Relaxed structures from a DFT study of Zr on Mo's site in MoS2 (P63/mmc)

They can include metastable forms and reference structures, such as a clean host or a free molecule. Learned potentials proposed many of the starting structures, and made any amorphous part.

A periodic cell (Mo17S36Zr), relaxed in r2SCAN+rVV10:
54
Lattice="9.5196 0 0 4.7598 8.2442 0 0 0 12.4361" pbc="T T T"
S 1.683 0.866 1.524
S 7.845 0.868 1.518
S 9.523 3.772 1.524
S 4.764 0.914 1.554
S 3.171 3.666 1.565
S 6.356 3.668 1.567
S 4.765 6.423 1.568
S 7.946 6.421 1.554
S 11.104 6.422 1.553
Mo 3.197 1.813 3.105
Mo 6.313 1.815 3.103
Zr 9.508 1.822 3.102
Mo 4.756 4.578 3.103
Mo 7.934 4.616 3.103
Mo 11.098 4.612 3.103
Mo 6.378 7.31 3.104
Mo 9.518 7.327 3.105
Mo 12.66 7.309 3.104
S 3.173 3.668 4.642
S 6.355 3.669 4.639
S 4.766 6.422 4.638
S 1.679 0.867 4.684
S 4.765 0.915 4.655
S 7.847 0.868 4.689
S 9.521 3.772 4.683
S 7.944 6.42 4.653
S 11.104 6.421 4.655
S 3.174 1.828 7.772
S 6.347 1.829 7.772
S 9.52 1.83 7.773
S 4.76 4.578 7.774
S 7.933 4.578 7.773
S 11.106 4.578 7.771
S 6.347 7.327 7.774
S 9.52 7.327 7.773
S 12.693 7.327 7.772
Mo 1.591 0.921 9.326
Mo 4.765 0.92 9.326
Mo 7.938 0.921 9.326
Mo 3.177 3.668 9.325
Mo 6.351 3.668 9.326
Mo 9.524 3.669 9.325
Mo 4.764 6.417 9.325
Mo 7.938 6.417 9.326
Mo 11.111 6.417 9.325
S 3.172 1.833 10.88
S 6.345 1.833 10.879
S 9.518 1.834 10.878
S 4.758 4.581 10.878
S 7.933 4.581 10.878
S 11.103 4.582 10.878
S 6.345 7.33 10.878
S 9.519 7.33 10.878
S 12.691 7.331 10.879

A periodic cell (Mo17S36Zr, atomic moments summing to 1.7 μB), relaxed in r2SCAN+rVV10 with forces of up to 0.13 eV/Å left:
54
Lattice="9.5196 0 0 4.7598 8.2442 0 0 0 12.4361" pbc="T T T"
S 1.675 0.863 1.508
S 4.757 0.916 1.546
S 7.844 0.865 1.513
S 9.517 3.771 1.511
S 7.954 6.421 1.543
S 11.097 6.411 1.545
S 3.185 3.672 1.562
S 6.357 3.664 1.562
S 4.765 6.429 1.562
Mo 3.192 1.827 3.105
Mo 6.301 1.819 3.108
Zr 9.516 1.826 3.104
Mo 4.767 4.588 3.104
Mo 7.936 4.623 3.106
Mo 11.107 4.599 3.105
Mo 6.391 7.306 3.101
Mo 9.519 7.329 3.104
Mo 12.652 7.296 3.1
S 3.184 3.674 4.646
S 6.357 3.666 4.647
S 4.764 6.429 4.644
S 1.677 0.862 4.698
S 4.754 0.914 4.663
S 7.843 0.866 4.695
S 9.517 3.769 4.699
S 7.951 6.425 4.666
S 11.1 6.413 4.663
S 3.174 1.831 7.773
S 6.345 1.83 7.773
S 9.519 1.831 7.772
S 4.76 4.579 7.772
S 7.933 4.579 7.773
S 11.105 4.578 7.772
S 6.346 7.327 7.773
S 9.518 7.328 7.774
S 12.694 7.328 7.772
Mo 1.591 0.92 9.325
Mo 4.764 0.921 9.326
Mo 7.938 0.921 9.325
Mo 3.178 3.669 9.325
Mo 6.351 3.668 9.325
Mo 9.524 3.669 9.325
Mo 4.764 6.417 9.325
Mo 7.937 6.416 9.325
Mo 11.111 6.416 9.324
S 3.171 1.832 10.878
S 6.347 1.833 10.878
S 9.518 1.832 10.878
S 4.758 4.581 10.878
S 7.931 4.58 10.877
S 11.106 4.581 10.877
S 6.345 7.329 10.877
S 9.519 7.327 10.877
S 12.691 7.328 10.877

A periodic cell (Mo17S36Zr, charge -2), relaxed in r2SCAN+rVV10:
54
Lattice="9.5196 0 0 4.7598 8.2442 0 0 0 12.4361" pbc="T T T"
S 1.654 0.865 1.521
S 7.833 0.862 1.519
S 9.507 3.751 1.521
S 4.747 0.904 1.553
S 3.155 3.656 1.581
S 6.337 3.658 1.581
S 4.747 6.411 1.583
S 7.925 6.41 1.57
S 11.086 6.411 1.557
Mo 3.185 1.804 3.122
Mo 6.293 1.809 3.122
Zr 9.494 1.816 3.124
Mo 4.742 4.571 3.122
Mo 7.915 4.599 3.121
Mo 11.087 4.603 3.122
Mo 6.354 7.303 3.122
Mo 9.504 7.32 3.121
Mo 12.646 7.296 3.123
S 1.658 0.863 4.725
S 4.747 0.902 4.689
S 7.832 0.86 4.727
S 3.156 3.656 4.662
S 6.336 3.658 4.662
S 9.507 3.753 4.724
S 4.747 6.41 4.663
S 7.926 6.41 4.673
S 11.086 6.41 4.686
S 3.174 1.833 7.768
S 6.347 1.833 7.767
S 9.52 1.833 7.766
S 4.76 4.581 7.766
S 7.932 4.58 7.769
S 11.106 4.58 7.768
S 6.345 7.328 7.768
S 9.519 7.329 7.768
S 12.694 7.33 7.766
Mo 1.591 0.92 9.323
Mo 4.765 0.921 9.324
Mo 7.938 0.92 9.323
Mo 3.178 3.669 9.324
Mo 6.349 3.668 9.324
Mo 9.524 3.669 9.325
Mo 4.763 6.415 9.324
Mo 7.936 6.416 9.324
Mo 11.111 6.416 9.323
S 3.174 1.831 10.88
S 6.348 1.831 10.881
S 9.52 1.831 10.881
S 4.76 4.579 10.882
S 7.932 4.579 10.88
S 11.107 4.58 10.88
S 6.345 7.328 10.88
S 9.52 7.327 10.88
S 12.693 7.328 10.88

A periodic cell (Mo17S36Zr, charge -1, atomic moments summing to 0.8 μB), relaxed in r2SCAN+rVV10:
54
Lattice="9.5196 0 0 4.7598 8.2442 0 0 0 12.4361" pbc="T T T"
S 1.678 0.87 1.514
S 4.764 0.914 1.546
S 7.847 0.87 1.511
S 9.523 3.77 1.515
S 11.103 6.422 1.547
S 3.172 3.667 1.565
S 6.355 3.669 1.565
S 4.765 6.422 1.566
S 7.944 6.421 1.552
Mo 3.2 1.813 3.104
Mo 6.312 1.817 3.104
Zr 9.51 1.824 3.104
Mo 4.758 4.58 3.104
Mo 7.933 4.614 3.104
Mo 11.101 4.613 3.104
Mo 6.375 7.311 3.104
Mo 9.519 7.328 3.104
Mo 12.662 7.307 3.104
S 3.173 3.667 4.644
S 6.355 3.668 4.642
S 4.765 6.421 4.642
S 1.678 0.869 4.694
S 4.764 0.913 4.663
S 7.848 0.868 4.697
S 9.523 3.768 4.693
S 7.944 6.42 4.656
S 11.104 6.421 4.662
S 3.173 1.831 7.77
S 6.346 1.831 7.77
S 9.52 1.832 7.77
S 4.76 4.58 7.77
S 7.932 4.579 7.771
S 11.106 4.58 7.77
S 6.346 7.328 7.771
S 9.52 7.328 7.771
S 12.693 7.328 7.77
Mo 1.591 0.92 9.325
Mo 4.764 0.92 9.325
Mo 7.938 0.92 9.325
Mo 3.178 3.668 9.325
Mo 6.35 3.668 9.325
Mo 9.524 3.668 9.325
Mo 4.764 6.416 9.325
Mo 7.937 6.416 9.325
Mo 11.111 6.416 9.325
S 3.173 1.832 10.88
S 6.346 1.832 10.88
S 9.519 1.832 10.88
S 4.759 4.58 10.88
S 7.932 4.58 10.879
S 11.105 4.581 10.88
S 6.345 7.329 10.88
S 9.52 7.328 10.879
S 12.692 7.329 10.88

A periodic cell (Mo17S36Zr, charge +1, atomic moments summing to 0.8 μB), relaxed in r2SCAN+rVV10 with forces of up to 0.11 eV/Å left:
54
Lattice="9.5196 0 0 4.7598 8.2442 0 0 0 12.4361" pbc="T T T"
S 1.686 0.861 1.523
S 7.857 0.863 1.525
S 9.528 3.772 1.529
S 7.965 6.419 1.547
S 4.771 0.915 1.554
S 3.194 3.667 1.565
S 6.372 3.662 1.568
S 4.778 6.427 1.565
S 11.11 6.41 1.552
Mo 3.204 1.822 3.106
Mo 6.316 1.815 3.111
Zr 9.524 1.821 3.113
Mo 4.776 4.583 3.105
Mo 7.945 4.624 3.111
Mo 11.115 4.601 3.107
Mo 6.4 7.302 3.101
Mo 9.529 7.325 3.105
Mo 12.666 7.298 3.1
S 3.192 3.673 4.645
S 6.369 3.665 4.646
S 4.776 6.426 4.642
S 1.696 0.857 4.693
S 4.767 0.912 4.657
S 7.85 0.863 4.692
S 9.528 3.774 4.693
S 7.961 6.426 4.664
S 11.114 6.415 4.658
S 3.175 1.83 7.774
S 6.345 1.829 7.775
S 9.519 1.831 7.774
S 4.76 4.577 7.775
S 7.934 4.578 7.774
S 11.105 4.577 7.773
S 6.346 7.327 7.774
S 9.519 7.328 7.775
S 12.694 7.328 7.773
Mo 1.592 0.921 9.323
Mo 4.764 0.922 9.325
Mo 7.939 0.922 9.324
Mo 3.178 3.669 9.323
Mo 6.352 3.669 9.324
Mo 9.525 3.67 9.324
Mo 4.765 6.418 9.324
Mo 7.937 6.418 9.324
Mo 11.112 6.417 9.322
S 3.169 1.833 10.875
S 6.346 1.833 10.875
S 9.518 1.833 10.873
S 4.757 4.582 10.873
S 7.931 4.582 10.873
S 11.105 4.583 10.873
S 6.345 7.331 10.874
S 9.519 7.328 10.873
S 12.69 7.33 10.873

A periodic cell (Mo17S36Zr, charge +1, atomic moments summing to 2.5 μB), relaxed in r2SCAN+rVV10 with forces of up to 0.11 eV/Å left:
54
Lattice="9.5196 0 0 4.7598 8.2442 0 0 0 12.4361" pbc="T T T"
S 1.68 0.863 1.516
S 4.772 0.907 1.529
S 7.847 0.867 1.51
S 9.523 3.78 1.519
S 7.953 6.418 1.526
S 11.098 6.429 1.532
S 3.163 3.661 1.567
S 6.351 3.666 1.559
S 4.763 6.42 1.559
Mo 3.234 1.798 3.101
Mo 6.303 1.82 3.111
Zr 9.506 1.826 3.105
Mo 4.756 4.579 3.105
Mo 7.911 4.635 3.108
Mo 11.103 4.65 3.107
Mo 6.393 7.279 3.102
Mo 9.518 7.33 3.105
Mo 12.655 7.299 3.099
S 3.164 3.661 4.642
S 4.762 6.422 4.648
S 1.686 0.863 4.689
S 4.768 0.907 4.68
S 7.846 0.869 4.7
S 6.35 3.667 4.654
S 9.519 3.776 4.695
S 7.949 6.425 4.683
S 11.1 6.43 4.679
S 3.174 1.833 7.774
S 6.346 1.832 7.775
S 9.519 1.832 7.773
S 4.76 4.58 7.773
S 7.933 4.58 7.774
S 11.105 4.579 7.774
S 6.345 7.327 7.775
S 9.519 7.328 7.775
S 12.694 7.328 7.774
Mo 1.591 0.92 9.324
Mo 4.764 0.921 9.324
Mo 7.938 0.92 9.324
Mo 3.178 3.668 9.324
Mo 6.35 3.669 9.324
Mo 9.524 3.668 9.325
Mo 4.765 6.416 9.325
Mo 7.936 6.415 9.324
Mo 11.111 6.416 9.324
S 3.172 1.831 10.874
S 6.347 1.832 10.874
S 9.519 1.831 10.875
S 4.759 4.58 10.876
S 7.931 4.58 10.874
S 11.107 4.58 10.874
S 6.346 7.328 10.875
S 9.519 7.328 10.873
S 12.692 7.328 10.874

A periodic cell (Mo37S76Zr), relaxed in r2SCAN+rVV10:
114
Lattice="-11.1062 -8.2442 0 1.5866 -13.7404 0 -3.1732 -5.4962 12.4361" pbc="T T T"
S -9.52 -18.199 1.527
S -0.104 -12.884 1.528
S -9.524 -12.8 1.548
S -6.346 -12.821 1.545
S -4.739 -10.081 1.55
S -9.412 -7.389 1.53
S -0.007 -7.276 1.55
S -6.358 -18.33 1.566
S -4.775 -15.586 1.551
S -1.624 -15.604 1.554
S -7.927 -15.524 1.552
S -3.214 -12.84 1.553
S -11.107 -10.06 1.566
S -7.895 -10.102 1.552
S -1.573 -10.08 1.564
S -6.297 -7.346 1.553
S -3.154 -7.329 1.551
S -4.77 -4.594 1.553
S -1.592 -4.562 1.551
Zr -9.522 -20.15 3.106
Mo -6.287 -20.18 3.108
Mo -4.776 -17.417 3.107
Mo -7.928 -17.341 3.105
Mo -3.2 -14.671 3.106
Mo -0.051 -14.692 3.107
Mo -9.522 -14.62 3.105
Mo -6.341 -14.64 3.105
Mo -11.11 -11.889 3.107
Mo -7.923 -11.917 3.107
Mo -4.774 -11.91 3.106
Mo -1.642 -11.931 3.105
Mo -9.468 -9.194 3.109
Mo -6.317 -9.173 3.107
Mo -3.155 -9.163 3.106
Mo -0.005 -9.094 3.104
Mo -4.734 -6.42 3.107
Mo -1.587 -6.386 3.106
Mo -3.192 -3.679 3.107
S -6.36 -18.327 4.648
S -11.109 -10.061 4.649
S -1.572 -10.079 4.647
S -7.828 -21.127 4.685
S -3.184 -18.334 4.662
S -9.52 -18.195 4.683
S -4.776 -15.585 4.662
S -1.625 -15.603 4.66
S -11.112 -15.521 4.661
S -7.928 -15.523 4.659
S -0.104 -12.883 4.685
S -9.524 -12.801 4.664
S -6.347 -12.822 4.667
S -3.214 -12.839 4.659
S -7.896 -10.103 4.663
S -4.738 -10.082 4.663
S -6.297 -7.345 4.662
S -3.153 -7.329 4.662
S -1.592 -4.563 4.662
S -11.106 -22.901 7.771
S -9.518 -20.152 7.769
S -6.345 -20.153 7.77
S -11.106 -17.404 7.77
S -7.931 -17.404 7.769
S -4.758 -17.405 7.771
S -1.585 -17.405 7.772
S -12.692 -14.656 7.772
S -9.518 -14.657 7.771
S -6.345 -14.657 7.771
S -3.171 -14.656 7.77
S -11.105 -11.908 7.772
S -7.933 -11.909 7.771
S -4.759 -11.909 7.77
S -1.586 -11.908 7.769
S -9.519 -9.16 7.771
S -6.346 -9.16 7.77
S -3.172 -9.161 7.769
S -4.758 -6.413 7.771
Mo -9.519 -23.816 9.327
Mo -11.106 -21.068 9.325
Mo -7.932 -21.068 9.326
Mo -12.693 -18.321 9.325
Mo -9.518 -18.32 9.324
Mo -6.345 -18.321 9.325
Mo -3.172 -18.321 9.327
Mo -11.106 -15.573 9.326
Mo -7.932 -15.572 9.327
Mo -4.758 -15.573 9.326
Mo -1.586 -15.572 9.327
Mo -12.692 -12.824 9.328
Mo -9.519 -12.824 9.327
Mo -6.346 -12.824 9.326
Mo -3.173 -12.824 9.326
Mo -7.933 -10.076 9.326
Mo -4.76 -10.076 9.324
Mo -6.346 -7.328 9.326
Mo -3.173 -7.329 9.326
S -11.106 -22.898 10.882
S -7.933 -22.899 10.882
S -12.693 -20.151 10.881
S -9.519 -20.151 10.88
S -6.345 -20.151 10.881
S -11.106 -17.404 10.88
S -7.932 -17.403 10.88
S -4.759 -17.403 10.881
S -1.586 -17.403 10.883
S -12.693 -14.656 10.882
S -9.52 -14.655 10.882
S -6.345 -14.655 10.881
S -3.172 -14.654 10.882
S -11.105 -11.907 10.883
S -7.933 -11.906 10.882
S -4.76 -11.906 10.881
S -6.346 -9.159 10.881
S -3.174 -9.159 10.881
S -4.759 -6.412 10.882

A periodic cell (Mo37S76Zr, charge -2), relaxed in r2SCAN+rVV10:
114
Lattice="-11.1062 -8.2442 0 1.5866 -13.7404 0 -3.1732 -5.4962 12.4361" pbc="T T T"
S -7.857 -21.129 1.517
S -9.535 -18.223 1.519
S -0.107 -12.885 1.519
S -6.369 -18.334 1.573
S -4.787 -15.589 1.562
S -1.628 -15.601 1.559
S -7.945 -15.549 1.559
S -9.537 -12.816 1.561
S -6.362 -12.832 1.556
S -3.216 -12.845 1.559
S -11.123 -10.074 1.573
S -7.924 -10.102 1.558
S -4.762 -10.09 1.562
S -1.593 -10.088 1.573
S -6.331 -7.349 1.559
S -3.174 -7.338 1.561
S -0.019 -7.302 1.558
S -4.783 -4.599 1.562
S -1.607 -4.575 1.561
Zr -9.533 -20.159 3.119
Mo -6.315 -20.174 3.118
Mo -7.938 -17.365 3.118
Mo -4.781 -17.419 3.117
Mo -6.363 -14.651 3.117
Mo -3.207 -14.675 3.117
Mo -0.051 -14.696 3.118
Mo -9.536 -14.64 3.117
Mo -11.124 -11.906 3.117
Mo -7.937 -11.92 3.117
Mo -4.784 -11.923 3.117
Mo -1.648 -11.93 3.117
Mo -9.499 -9.2 3.118
Mo -6.342 -9.178 3.117
Mo -3.179 -9.17 3.117
Mo -0.026 -9.117 3.117
Mo -4.758 -6.431 3.117
Mo -1.599 -6.4 3.117
Mo -3.205 -3.68 3.117
S -7.855 -21.13 4.719
S -6.369 -18.334 4.662
S -3.197 -18.34 4.673
S -9.535 -18.222 4.718
S -4.787 -15.589 4.673
S -1.628 -15.602 4.676
S -11.126 -15.546 4.676
S -7.946 -15.549 4.676
S -0.108 -12.886 4.717
S -9.537 -12.817 4.674
S -6.362 -12.832 4.678
S -3.217 -12.845 4.676
S -11.123 -10.074 4.662
S -7.924 -10.102 4.677
S -4.761 -10.09 4.673
S -1.593 -10.088 4.662
S -6.33 -7.349 4.676
S -3.174 -7.338 4.673
S -1.607 -4.575 4.673
S -11.105 -22.901 7.775
S -9.519 -20.152 7.771
S -6.344 -20.15 7.774
S -11.107 -17.403 7.774
S -7.931 -17.404 7.774
S -4.758 -17.404 7.775
S -1.585 -17.404 7.778
S -12.692 -14.654 7.776
S -9.519 -14.655 7.775
S -6.345 -14.656 7.775
S -3.171 -14.656 7.775
S -11.106 -11.908 7.775
S -7.933 -11.908 7.775
S -4.759 -11.907 7.775
S -1.587 -11.907 7.774
S -9.519 -9.161 7.774
S -6.346 -9.159 7.774
S -3.173 -9.159 7.774
S -4.759 -6.41 7.775
Mo -9.519 -23.817 9.331
Mo -11.106 -21.069 9.329
Mo -7.932 -21.069 9.328
Mo -12.693 -18.32 9.332
Mo -9.519 -18.32 9.328
Mo -6.345 -18.32 9.332
Mo -3.173 -18.32 9.334
Mo -11.106 -15.572 9.331
Mo -7.932 -15.572 9.331
Mo -4.759 -15.572 9.331
Mo -1.586 -15.572 9.334
Mo -12.692 -12.824 9.334
Mo -9.519 -12.825 9.332
Mo -6.346 -12.825 9.332
Mo -3.173 -12.824 9.331
Mo -7.933 -10.076 9.331
Mo -4.76 -10.076 9.331
Mo -6.346 -7.328 9.331
Mo -3.173 -7.328 9.331
S -11.104 -22.899 10.888
S -7.932 -22.899 10.887
S -12.691 -20.152 10.887
S -9.518 -20.152 10.885
S -6.346 -20.152 10.887
S -11.105 -17.405 10.887
S -7.933 -17.404 10.886
S -4.76 -17.402 10.889
S -1.585 -17.404 10.892
S -12.692 -14.657 10.888
S -9.519 -14.657 10.888
S -6.346 -14.656 10.889
S -3.173 -14.655 10.888
S -11.104 -11.907 10.889
S -7.932 -11.907 10.888
S -4.759 -11.908 10.888
S -6.346 -9.16 10.887
S -3.173 -9.159 10.888
S -4.759 -6.413 10.889

A periodic cell (Mo37S76Zr, charge -1, atomic moments summing to 0.8 μB), relaxed in r2SCAN+rVV10:
114
Lattice="-11.1062 -8.2442 0 1.5866 -13.7404 0 -3.1732 -5.4962 12.4361" pbc="T T T"
S -9.519 -18.202 1.521
S -0.1 -12.882 1.521
S -9.522 -12.803 1.55
S -6.346 -12.822 1.546
S -9.416 -7.386 1.522
S -0.005 -7.283 1.55
S -6.356 -18.327 1.565
S -4.773 -15.583 1.552
S -1.619 -15.599 1.552
S -7.928 -15.529 1.551
S -3.209 -12.838 1.551
S -11.107 -10.063 1.564
S -7.9 -10.099 1.55
S -4.742 -10.081 1.551
S -1.575 -10.079 1.564
S -6.304 -7.343 1.551
S -3.155 -7.328 1.552
S -4.769 -4.592 1.552
S -1.592 -4.564 1.552
Zr -9.521 -20.15 3.108
Mo -6.29 -20.174 3.108
Mo -4.77 -17.413 3.108
Mo -7.925 -17.346 3.107
Mo -3.195 -14.669 3.107
Mo -0.044 -14.69 3.108
Mo -9.521 -14.624 3.107
Mo -6.343 -14.64 3.107
Mo -11.109 -11.893 3.108
Mo -7.922 -11.914 3.108
Mo -4.771 -11.911 3.107
Mo -1.638 -11.926 3.107
Mo -9.473 -9.193 3.108
Mo -6.321 -9.171 3.108
Mo -3.158 -9.162 3.107
Mo -0.007 -9.1 3.107
Mo -4.738 -6.421 3.108
Mo -1.585 -6.388 3.108
Mo -3.19 -3.675 3.108
S -7.831 -21.126 4.694
S -6.356 -18.326 4.651
S -3.182 -18.333 4.663
S -9.519 -18.201 4.693
S -4.773 -15.582 4.663
S -1.619 -15.599 4.663
S -11.111 -15.527 4.665
S -7.928 -15.529 4.663
S -0.1 -12.881 4.694
S -9.522 -12.804 4.665
S -6.346 -12.822 4.669
S -3.209 -12.838 4.663
S -11.107 -10.063 4.652
S -7.9 -10.099 4.666
S -4.741 -10.081 4.664
S -1.575 -10.079 4.651
S -6.304 -7.343 4.665
S -3.155 -7.329 4.664
S -1.591 -4.564 4.664
S -11.106 -22.901 7.77
S -9.519 -20.152 7.767
S -6.344 -20.151 7.77
S -11.106 -17.403 7.769
S -7.931 -17.403 7.769
S -4.758 -17.405 7.771
S -1.585 -17.404 7.773
S -12.692 -14.655 7.772
S -9.519 -14.656 7.771
S -6.345 -14.656 7.771
S -3.171 -14.656 7.771
S -11.106 -11.908 7.772
S -7.933 -11.908 7.771
S -4.759 -11.908 7.77
S -1.586 -11.907 7.769
S -9.519 -9.16 7.77
S -6.346 -9.16 7.77
S -3.172 -9.16 7.769
S -4.759 -6.411 7.771
Mo -9.519 -23.816 9.327
Mo -11.106 -21.068 9.325
Mo -7.932 -21.069 9.325
Mo -12.693 -18.321 9.326
Mo -9.519 -18.32 9.324
Mo -6.345 -18.32 9.326
Mo -3.172 -18.321 9.328
Mo -11.106 -15.572 9.326
Mo -7.932 -15.572 9.327
Mo -4.759 -15.572 9.326
Mo -1.586 -15.572 9.328
Mo -12.692 -12.824 9.329
Mo -9.519 -12.824 9.327
Mo -6.346 -12.824 9.327
Mo -3.173 -12.824 9.326
Mo -7.933 -10.076 9.326
Mo -4.76 -10.076 9.326
Mo -6.346 -7.328 9.326
Mo -3.173 -7.329 9.326
S -11.105 -22.898 10.883
S -7.932 -22.899 10.883
S -12.692 -20.152 10.882
S -9.519 -20.151 10.88
S -6.345 -20.152 10.882
S -11.105 -17.404 10.881
S -7.933 -17.404 10.881
S -4.759 -17.403 10.883
S -1.586 -17.403 10.886
S -12.692 -14.657 10.883
S -9.519 -14.656 10.883
S -6.345 -14.656 10.883
S -3.173 -14.655 10.883
S -11.105 -11.907 10.884
S -7.932 -11.907 10.883
S -4.759 -11.907 10.882
S -6.346 -9.16 10.882
S -3.173 -9.159 10.883
S -4.759 -6.412 10.884

A periodic cell (Mo17S36Zr), relaxed in HSE06 with forces of up to 0.10 eV/Å left:
54
Lattice="9.5196 0 0 4.7598 8.2442 0 0 0 12.4361" pbc="T T T"
S 1.681 0.865 1.543
S 7.844 0.867 1.536
S 9.521 3.771 1.543
S 4.763 0.912 1.573
S 3.17 3.665 1.584
S 6.355 3.667 1.586
S 4.764 6.422 1.587
S 7.945 6.42 1.573
S 11.102 6.42 1.572
Mo 3.197 1.813 3.105
Mo 6.313 1.815 3.103
Zr 9.508 1.822 3.102
Mo 4.756 4.578 3.103
Mo 7.934 4.616 3.103
Mo 11.098 4.612 3.103
Mo 6.378 7.31 3.104
Mo 9.517 7.327 3.105
Mo 12.66 7.309 3.104
S 4.764 0.913 4.636
S 3.172 3.667 4.623
S 6.354 3.668 4.62
S 4.764 6.421 4.619
S 7.943 6.419 4.634
S 11.103 6.42 4.637
S 1.678 0.866 4.665
S 7.846 0.867 4.67
S 9.52 3.771 4.663
S 3.175 1.829 7.791
S 6.349 1.83 7.791
S 9.522 1.831 7.792
S 4.761 4.579 7.793
S 7.935 4.579 7.792
S 11.108 4.579 7.79
S 6.349 7.328 7.793
S 9.522 7.328 7.792
S 12.694 7.328 7.791
Mo 1.591 0.921 9.326
Mo 4.765 0.921 9.326
Mo 7.938 0.921 9.326
Mo 3.177 3.668 9.326
Mo 6.351 3.668 9.326
Mo 9.525 3.669 9.325
Mo 4.764 6.417 9.325
Mo 7.938 6.417 9.326
Mo 11.111 6.417 9.325
S 3.173 1.834 10.861
S 6.347 1.834 10.86
S 9.52 1.835 10.859
S 4.759 4.582 10.859
S 7.934 4.582 10.859
S 11.105 4.584 10.859
S 6.346 7.332 10.86
S 9.521 7.331 10.859
S 12.692 7.332 10.86

A periodic cell (Mo17S36Zr, charge -1, net moment 1 μB), relaxed in HSE06 with forces of up to 0.10 eV/Å left:
54
Lattice="9.5196 0 0 4.7598 8.2442 0 0 0 12.4361" pbc="T T T"
S 1.677 0.868 1.533
S 7.845 0.868 1.53
S 9.521 3.768 1.534
S 4.763 0.913 1.565
S 3.171 3.666 1.583
S 6.354 3.667 1.584
S 4.763 6.421 1.585
S 7.943 6.42 1.571
S 11.101 6.421 1.566
Mo 3.199 1.813 3.104
Mo 6.312 1.817 3.104
Zr 9.51 1.823 3.104
Mo 4.757 4.579 3.104
Mo 7.933 4.614 3.104
Mo 11.101 4.613 3.104
Mo 6.375 7.31 3.104
Mo 9.518 7.328 3.104
Mo 12.662 7.307 3.104
S 4.763 0.912 4.644
S 3.172 3.666 4.625
S 6.354 3.667 4.623
S 4.764 6.42 4.623
S 7.943 6.419 4.637
S 11.102 6.42 4.643
S 1.677 0.867 4.675
S 7.846 0.867 4.678
S 9.521 3.767 4.674
S 3.175 1.832 7.789
S 6.348 1.832 7.789
S 9.521 1.833 7.789
S 4.761 4.581 7.789
S 7.934 4.58 7.79
S 11.108 4.581 7.789
S 6.347 7.329 7.79
S 9.521 7.329 7.79
S 12.694 7.329 7.789
Mo 1.591 0.92 9.325
Mo 4.764 0.921 9.325
Mo 7.938 0.921 9.325
Mo 3.178 3.668 9.325
Mo 6.35 3.668 9.325
Mo 9.524 3.669 9.325
Mo 4.764 6.416 9.325
Mo 7.937 6.416 9.325
Mo 11.111 6.416 9.325
S 3.174 1.833 10.861
S 6.348 1.833 10.861
S 9.521 1.834 10.861
S 4.761 4.581 10.861
S 7.934 4.581 10.86
S 11.107 4.582 10.861
S 6.347 7.33 10.861
S 9.521 7.329 10.861
S 12.694 7.33 10.861

A periodic cell (Mo17S36Zr, charge -2), relaxed in HSE06 with forces of up to 0.14 eV/Å left:
54
Lattice="9.5196 0 0 4.7598 8.2442 0 0 0 12.4361" pbc="T T T"
S 1.652 0.864 1.54
S 7.832 0.861 1.538
S 9.506 3.75 1.54
S 4.745 0.903 1.572
S 3.154 3.655 1.6
S 6.335 3.656 1.6
S 4.745 6.41 1.602
S 7.923 6.409 1.589
S 11.085 6.41 1.576
Mo 3.185 1.804 3.122
Mo 6.293 1.809 3.122
Zr 9.493 1.816 3.124
Mo 4.742 4.571 3.122
Mo 7.915 4.599 3.121
Mo 11.086 4.603 3.122
Mo 6.353 7.303 3.122
Mo 9.504 7.32 3.121
Mo 12.646 7.296 3.123
S 3.154 3.655 4.643
S 6.335 3.657 4.643
S 4.745 6.409 4.644
S 1.656 0.861 4.706
S 4.746 0.901 4.67
S 7.831 0.859 4.708
S 9.505 3.752 4.705
S 7.925 6.409 4.654
S 11.085 6.409 4.667
S 3.175 1.834 7.787
S 6.348 1.834 7.786
S 9.521 1.834 7.785
S 4.761 4.582 7.785
S 7.933 4.581 7.787
S 11.108 4.581 7.786
S 6.347 7.329 7.787
S 9.52 7.33 7.787
S 12.695 7.331 7.785
Mo 1.591 0.92 9.323
Mo 4.765 0.921 9.324
Mo 7.938 0.921 9.323
Mo 3.179 3.669 9.324
Mo 6.349 3.668 9.324
Mo 9.524 3.669 9.325
Mo 4.763 6.415 9.324
Mo 7.936 6.416 9.324
Mo 11.112 6.416 9.323
S 3.175 1.833 10.861
S 6.349 1.832 10.862
S 9.522 1.833 10.862
S 4.762 4.581 10.863
S 7.933 4.58 10.861
S 11.108 4.582 10.861
S 6.347 7.329 10.861
S 9.522 7.328 10.861
S 12.695 7.33 10.861

A periodic cell (Mo17S36Zr, charge +1, net moment 1 μB), relaxed in HSE06:
54
Lattice="9.5196 0 0 4.7598 8.2442 0 0 0 12.4361" pbc="T T T"
S 1.691 0.855 1.542
S 7.851 0.859 1.547
S 9.526 3.776 1.546
S 4.768 0.912 1.571
S 3.192 3.666 1.584
S 6.371 3.66 1.587
S 4.776 6.425 1.585
S 7.966 6.42 1.558
S 11.107 6.409 1.569
Mo 3.209 1.82 3.107
Mo 6.308 1.815 3.11
Zr 9.527 1.824 3.11
Mo 4.775 4.581 3.106
Mo 7.942 4.636 3.11
Mo 11.118 4.606 3.106
Mo 6.409 7.293 3.102
Mo 9.527 7.326 3.106
Mo 12.661 7.29 3.102
S 4.765 0.912 4.642
S 3.19 3.671 4.628
S 6.369 3.663 4.629
S 4.774 6.426 4.624
S 11.109 6.413 4.642
S 1.695 0.855 4.671
S 7.846 0.86 4.668
S 9.526 3.778 4.672
S 7.963 6.426 4.654
S 3.176 1.831 7.793
S 6.346 1.831 7.793
S 9.52 1.832 7.793
S 4.761 4.579 7.793
S 7.935 4.58 7.793
S 11.106 4.579 7.792
S 6.348 7.327 7.793
S 9.52 7.329 7.793
S 12.695 7.329 7.792
Mo 1.592 0.921 9.324
Mo 4.765 0.921 9.326
Mo 7.938 0.921 9.324
Mo 3.178 3.669 9.324
Mo 6.352 3.669 9.324
Mo 9.525 3.67 9.324
Mo 4.765 6.418 9.324
Mo 7.938 6.418 9.324
Mo 11.111 6.418 9.322
S 3.171 1.834 10.856
S 6.348 1.835 10.856
S 9.519 1.834 10.855
S 4.759 4.583 10.854
S 7.933 4.583 10.854
S 11.107 4.584 10.854
S 6.347 7.331 10.855
S 9.52 7.33 10.855
S 12.691 7.33 10.854
